We ran GFN1-xTB (tight binding) on zincblende AlAs in F-43m, cubic (under 3 GPa pressure) and found that its average volume per atom is 20.9 A^3/atom. As measured, AlAs (F-43m) at ambient pressure has a volume of 22.67 Å³/atom (diffraction).

We ran GFN1-xTB (tight binding) on Ge5Si in P3m1, trigonal and found that its average volume per atom is 23.9 A^3/atom.

We ran MACE-MPA-0 (machine-learned potential) on Ga2GeSiO7 in Cm, monoclinic and found that its average volume per atom is 11.4 A^3/atom.

We ran rev-vdW-DF2 on WNbSe4 in P-6m2, hexagonal and found that its average volume per atom is 21.2 A^3/atom.

We ran r2SCAN on Na in Im-3m and found that its average volume per atom is 38.5 A^3/atom. Experiment gives Na (Im-3m) a volume of 37.71 Å³/atom (5 K, diffraction).

We ran r2SCAN on Ga-II in I-43d, cubic (+0.5% (111) biaxial strain) and found that its average volume per atom is 17.8 A^3/atom. When unstrained Ga (Cmcm) is measured, the volume is 18.68 Å³/atom (257 K, diffraction).

We ran r2SCAN on ordered Hf0.25Ti0.75O2 in Immm, orthorhombic (+3.6% (001) biaxial strain) and found that its average volume per atom is 11.6 A^3/atom.

When NbZr2O6 in I4/mmm, tetragonal is calculated with PBE, the average volume per atom is 11.0 A^3/atom.

When monoclinic LaBO3 is calculated with PET-MAD-S 1.6 (machine-learned potential), the average volume per atom is 12.8 A^3/atom. Experiment gives LaBO3 (P21/m) a volume of 12.86 Å³/atom (diffraction).

When Li2AuCl3 in P-3m1 is calculated with SevenNet-l3i5 (machine-learned potential), the average volume per atom is 18.9 A^3/atom.

We ran PET-OMAD-S (machine-learned potential) on cotunnite HfO2 in Pnma, orthorhombic (under 4.5 GPa pressure) and found that its average volume per atom is 9.5 A^3/atom. When HfO2 (P21/c) at ambient pressure is measured, the volume is 11.53 Å³/atom (diffraction).

We ran PBE on hcp Pd in P63/mmc and found that its average volume per atom is 15.4 A^3/atom. In the lab, Pd (Fm-3m) shows a volume of 14.71 Å³/atom (diffraction).

We ran PBEsol on RhCo in P4/mmm and found that its average volume per atom is 12.0 A^3/atom.

When PdNi3Ge2Si2 in Pm (+0.8% biaxial strain in the (100) plane) is calculated with PET-OMat-S (machine-learned potential), the average volume per atom is 13.8 A^3/atom.

We ran PET-OMAD-S (machine-learned potential) on ZrTiIr4 in F-43m (at 15 GPa) and found that its average volume per atom is 15.3 A^3/atom.

We ran PBEsol on Ni3AuCu2Sn2 in Pm (-2.4% biaxial strain in the (001) plane) and found that its average volume per atom is 13.8 A^3/atom.

We ran PBEsol on Mg5ZnO6 in P-3m1 and found that its average volume per atom is 9.5 A^3/atom.

When Pr2YFe13C2 in P6/mmm, hexagonal is calculated with PBE, the average volume per atom is 13.6 A^3/atom.

When IrCoGeSi in P2_1, monoclinic is calculated with PBE, the average volume per atom is 13.3 A^3/atom.

We ran optB88-vdW on ZrMoP2 in Imm2 and found that its average volume per atom is 16.7 A^3/atom.

We ran LDA on ordered GeS0.5Se0.5 in Amm2, orthorhombic and found that its average volume per atom is 19.9 A^3/atom.

We ran MACE-MPA-0 (machine-learned potential) on AuNi3In2 in P-6m2, hexagonal and found that its average volume per atom is 15.8 A^3/atom.

We ran GFN1-xTB (tight binding) on CuPt-ordered AlGaAs2 in R3m and found that its average volume per atom is 22.8 A^3/atom.

We ran MS2 on HfZrN2 in P4/mmm (+3% biaxial strain in the (001) plane) and found that its average volume per atom is 12.2 A^3/atom.

When ordered PtGe0.25Si0.75 in Pm, monoclinic (ε_[100] = -2%, uniaxial) is calculated with PBEsol, the average volume per atom is 15.1 A^3/atom.

When FeCo3 in P4/mmm, tetragonal is calculated with PBE, the average volume per atom is 11.2 A^3/atom.

We ran LDA on Sc2InN3 in C2/m and found that its average volume per atom is 11.4 A^3/atom.

We ran GFN1-xTB (tight binding) on wurtzite CuCl in P6_3mc, hexagonal and found that its average volume per atom is 20.9 A^3/atom. Experimentally, CuCl (P63mc) has a volume of 21.25 Å³/atom (diffraction).

We ran MACE-MPA-0 (machine-learned potential) on Ba3HfSnO7 in I4mm, tetragonal and found that its average volume per atom is 16.1 A^3/atom.

We ran PBE on Mo2Re2ZnAl in Cm, monoclinic (+2.4% (100) biaxial strain) and found that its average volume per atom is 15.4 A^3/atom.

When Mo2Ti2CN3 in Pmm2, orthorhombic is calculated with PBE, the average volume per atom is 10.0 A^3/atom.

We ran PBEsol on FeCoPtNi in Pmm2 (+1.6% uniaxial strain along [010]) and found that its average volume per atom is 12.0 A^3/atom.